First-principles data

GFN1-xTB (tight binding) predicts that Al4AsP3 (Amm2, #38) (under biaxial strain of -1.2% in the (001) plane) (remark: without LO-TO splitting) has a top zone-centre optical mode of 392 cm⁻¹. PET-OMat-S (machine-learned potential) gives zirconium nitride (P6_3/mmc, #194) (under biaxial strain of +1.5% in the (10-10) plane) (remark: without LO-TO splitting) a top zone-centre optical mode of 594 cm⁻¹. PET-MAD-S 1.6 (machine-learned potential) gives Al6N5P (P3m1, #156) (remark: without LO-TO splitting) a top zone-centre optical mode of 829 cm⁻¹. PBE predicts that bronze-phase titanium dioxide (under 6 GPa) (remark: without LO-TO splitting) has a top zone-centre optical mode of 851 cm⁻¹. In the lab, TiO2 (C2/m) shows a highest zone-centre phonon of 857 cm⁻¹ (nanostructure, Raman spectroscopy). PBEsol gives CdMgTe2 (P-4m2, #115) (under uniaxial strain of -0.8% in the [001] direction) (remark: doubtful: the differences between the cells may be largely numerical noise or rounding; without LO-TO splitting) a top zone-centre optical mode of 266 cm⁻¹. MACE-MPA-0 (machine-learned potential) predicts that a two-dimensional (2D) nanosheet of molybdenum ditelluride (remark: without LO-TO splitting) has a top zone-centre optical mode of 269 cm⁻¹. PET-OMat-S (machine-learned potential) gives omega-niobium (P6/mmm, #191) (remark: without LO-TO splitting) a top zone-centre optical mode of 187 cm⁻¹. rev-vdW-DF2 predicts that alpha-MgCl2 (R-3m) (remark: without LO-TO splitting) has a top zone-centre optical mode of 343 cm⁻¹. PBEsol predicts that a two-dimensional (2D) nanosheet of CdSSeSn (-1.6% in-plane biaxial strain) (remark: without LO-TO splitting) has a top zone-centre optical mode of 257 cm⁻¹. LDA gives Co2P (Fm-3m) (+2.25% biaxial strain in the (001) plane, other dimensions held) (remark: without LO-TO splitting) a top zone-centre optical mode of 406 cm⁻¹. MACE-MPA-0 (machine-learned potential) predicts that CsGaOTe (Pmm2) (remark: without LO-TO splitting) has a top zone-centre optical mode of 368 cm⁻¹. PBEsol predicts that HfO4Zr (P2_1/c, #14) (remark: without LO-TO splitting) has a top zone-centre optical mode of 778 cm⁻¹. r²SCAN gives Mg3ZnS4 (Pm-3m) (-2.25% biaxial strain in the (001) plane) (remark: without LO-TO splitting) a top zone-centre optical mode of 360 cm⁻¹. PBEsol predicts that sodium chloride (remark: without LO-TO splitting) has a top zone-centre optical mode of 169 cm⁻¹. In the lab, NaCl (Fm-3m) shows a highest zone-centre phonon of 164 cm⁻¹ (film, far-infrared transmission). PET-OMat-S (machine-learned potential) gives LaFe3Sn2 (P6/mmm) (remark: without LO-TO splitting) a top zone-centre optical mode of 258 cm⁻¹. MACE-MPA-0 (machine-learned potential) predicts that GaAl3Se4 (I-42m) (remark: without LO-TO splitting) has a top zone-centre optical mode of 343 cm⁻¹. PBEsol predicts that gamma-silicon nitride (Fd-3m, #227) (remark: without LO-TO splitting) has a top zone-centre optical mode of 954 cm⁻¹. Experiment gives Si3N4 (beta, P63/m) a highest zone-centre phonon of 1045 cm⁻¹ (ceramic, 300 K, micro-Raman). r²SCAN predicts that ThAs (Pm-3m) (remark: without LO-TO splitting) has a top zone-centre optical mode of 133 cm⁻¹. rev-vdW-DF2 gives BAs (P63/mmc) (+1.5% biaxial strain in the (0001) plane) (remark: without LO-TO splitting) a top zone-centre optical mode of 766 cm⁻¹. When unstrained BAs (zinc blende, F-43m) is measured, the highest zone-centre phonon is 698 cm⁻¹ (single crystal, 294 K, Raman spectroscopy). PBE gives GeMg2O6Zr (R3, #146) (remark: doubtful; without LO-TO splitting) a top zone-centre optical mode of 649 cm⁻¹. PBEsol gives L12 Cu3Ag (Pm-3m) (+2% biaxial strain in the (001) plane, other dimensions held) (remark: without LO-TO splitting) a top zone-centre optical mode of 213 cm⁻¹. PBE gives Ge7Sn (Amm2, #38) (remark: without LO-TO splitting) a top zone-centre optical mode of 268 cm⁻¹. As measured, Ge0.875Sn0.125 (alloy, diamond cubic, biaxially strained, Fd-3m) has a highest zone-centre phonon of 291.1 cm⁻¹ (film, 300 K, Raman spectroscopy). PET-OMat-S (machine-learned potential) predicts that AsIn5NP3 (Cm, #8) (remark: without LO-TO splitting) has a top zone-centre optical mode of 465 cm⁻¹. PET-OMat-S (machine-learned potential) predicts that CrMnO4 (Cmmm, #65) (remark: without LO-TO splitting) has a top zone-centre optical mode of 668 cm⁻¹.